First-principles data

| formula | symmetry | system | theory | remark | static dielectric constant ε0 | measured |
|---|---|---|---|---|---|---|
| aluminium chloride | C2/m | +1% uniaxial strain along [010], other dimensions held | PBE+D3(BJ) | - | 5.7 | - |
| zinc blende magnesium sulphide | - | - | PBEsol | - | 6.7 | MgS (rock salt, Fm-3m): static permittivity = 11 |
| Mg2LaTe3F | P-6m2 | +1.6% biaxial strain in the (0001) plane | PBEsol | - | 20.8 | - |
| ordered In₀.₅Al₀.₅BN₂ | Pm | - | PBE | doubtful | 11.5 | - |
| alpha-aluminium fluoride | R3̄c | - | PBE | - | 5.0 | static permittivity = 6 |
| lithium bromide | F4̄3m | - | PBEsol | - | 4.7 | LiBr (Fm-3m): static permittivity = 13.25 (tabulated) |
| rock salt NaCl | - | - | PBE | - | 6.5 | static permittivity = 5.9 (halite, at 1 MHz) |
| β-tin(II) fluoride | P2₁2₁2₁ | - | PBEsol | - | 18.0 | - |
| w-boron nitride | - | - | PBE+D3(BJ)-ATM | - | 6.8 | BN (hexagonal, P63/mmc): static permittivity = 4 (ceramic, 298 K, at 1 MHz) |
| ZnPb3O4 | P4mm | +1% uniaxial strain along [100] | PBE+D3(BJ) | - | 16.1 | - |
| ordered In₀.₅Al₀.₅P₀.₅As₀.₅ | Pmm2 | +3% shear strain between [100] and [001] | PBEsol | doubtful | 13.2 | - |
| GeHf₅N₈ | F4̄3m | - | PBEsol | doubtful | 61.0 | - |